Calculated properties

Q: What does HSE06 hybrid DFT give for mercury tin selenide (HgSn₂Se₃) [I4/mmm]?
A: The DOS within ~0.2 eV of EF is 0.254 states/eV per atom.

Task: estimate the optB88-vdW result for L12 Fe₃Pt [Pm3̄m].
Answer: mean Fermi velocity ⟨vF⟩ 2.953 10⁵ m/s, spin polarisation of the electronic states near the Fermi level -53.22 % and largest local magnetic moment (spin contribution) 2.663 Bohr magnetons
Experimentally, it has an ordered moment of 2.7 μB (Cu3Au type, for Fe, 4.2 K, atomically ordered).

Task: estimate the r2SCAN meta-GGA result for Ta₃W₂CN₄ [P3m1].
Answer: formation energy per atom -0.8 eV/atom

Task: estimate the AM05 result for the Ag-Sn compound Ag₃Sn [P6₃/mmc] (remark: doubtful: it includes the strain energy of another functional's geometry).
Answer: formation energy per atom 0.0 eV/atom
Measurements on Ag3Sn (Pmmn) find a formation enthalpy of -18.76 kJ/mol (298.15 K, solid-state EMF at 327-427 K).

Q: What does r2SCAN+D3(BJ) give for GeI₃F [Pnma] (under 4.5 GPa pressure)?
A: The a-axis lattice constant is 8.415 Å, the lattice parameter b is 10.62 Å, the cell parameter along the c axis is 6.612 Å, the D_calc is 5.307 g/cm^3, the average distance from each atom to its closest neighbor is 2.180 Å and the Ge-site bond distance averaged over the first neighbor shell is 1.744 Å.

Task: estimate the rVV10 result for IrSnS4 [P2/m].
Answer: formation energy per atom -0.5 eV/atom

Task: estimate the optB88-vdW result for Zr2MoSb [P4/mmm].
Answer: DOS within ~0.2 eV of EF 0.676 states/eV per atom and mean Fermi velocity ⟨vF⟩ 4.178 10⁵ m/s

Q: What does LAK give for the Hf-Ir-Sn compound HfIrSn [Pnma] (remark: doubtful: it includes the strain energy of another functional's geometry)?
A: The energy relative to the P6̄2m phase is 204.3 meV atom⁻¹.

Task: estimate the mBEEF result for C₁₆H₂₈CuN₂O₂ [C2/c].
Answer: largest local magnetic moment (spin contribution) 0.627 Bohr magnetons

Q: What does r2SCAN meta-GGA give for ordered Ta₀.₅Nb₀.₅Co₂ [P3̄m1]?
A: The V/N is 13 Å^3/atom.

Task: estimate the rev-vdW-DF2 result for Sc3Pd2In4 [P-6].
Answer: V/N 21 Å^3/atom

Q: What does evGW0@r2SCAN give for Sr₂OTe [P4/nmm] (under 2 GPa pressure)?
A: The theoretical minimum direct energy gap is 3.357 eV and the median of the optical transition energies is 7.287 eV.

Q: What does rev-vdW-DF2 give for CdI2-type vanadium(IV) telluride?
A: The V/N is 25 Å^3/atom.
Experimentally, VTe2 (C2/m) has a volume of 24.47 Å³/atom (diffraction).

Q: What does HSE06 hybrid DFT give for the Rb-K-Cu-Bi compound RbK₂Cu₃Bi₂ [R3̄m]?
A: The V/N is 31 Å^3/atom.

Task: estimate the r2SCAN meta-GGA result for ordered Cd₀.₅Zn₀.₅Te [Pna2₁] (-3.6% uniaxial strain parallel to [001]).
Answer: a-axis lattice constant 7.796 Å, lattice parameter b 9.043 Å, cell parameter along the c axis 7.080 Å, D_calc 5.763 g/cm^3, average distance from each atom to its closest neighbor 2.673 Å and d_min(Cd–first shell) 2.810 Å

Task: estimate the DFT (PBEsol) result for tungsten manganese germanide (WMn₂Ge) [P4/mmm] ((001) in-plane biaxial strain of +2.25%).
Answer: theoretical band-gap energy 0.0 eV

Task: estimate the DFT (PBEsol) result for Ag3Co3Al [R3m].
Answer: V/N 14 Å^3/atom

Q: What does DFT (PBEsol) give for sodium silver selenide (NaAgSe) [Cmme] (lattice fixed to that of NaAgS)?
A: The effective mass of electrons is 0.29 m₀.

Q: What does SevenNet-0 (machine-learned potential) give for the Ir-Ag-Ru compound Ir₂AgRu₄ [Imm2] (remark: doubtful: it relaxed to a cell whose proportions differ from the given one's by over 8%)?
A: The V/N is 15 Å^3/atom.

Q: What does HSE12s+SOC give for fergusonite lutetium orthoniobate (-2% uniaxial strain parallel to [010])?
A: The theoretical minimum direct energy gap is 5.743 eV, the hole effective mass mh* harmonically averaged over directions is 1.689 m₀, the strain energy per atom is 3.417 meV atom⁻¹ and the axial stress under uniaxial loading (tensile positive) is -4.738 GPa.

Task: estimate the SCAN+rVV10 result for the Al-Ni-Ag compound Al₄Ni₃Ag [P4̄m2].
Answer: theoretical band-gap energy 0.0 eV

Task: estimate the HSE06 hybrid DFT result for chalcopyrite cadmium tin diphosphide ((100) in-plane biaxial strain of +2%).
Answer: theoretical band-gap energy 1.1 eV
Experimentally, unstrained CdSnP2 (chalcopyrite, I-42d) has a band gap of 1.17 eV (direct, lowest interband transition A).

Task: estimate the MACE-MPA-0 (machine-learned potential) result for the Ru-Pd compound RuPd₃ [Pm3̄m].
Answer: bulk modulus B0 183 GPa

Task: estimate the evGW0@r2SCAN result for carbon disulphide [P4₂/mnm].
Answer: theoretical band-gap energy 5.8 eV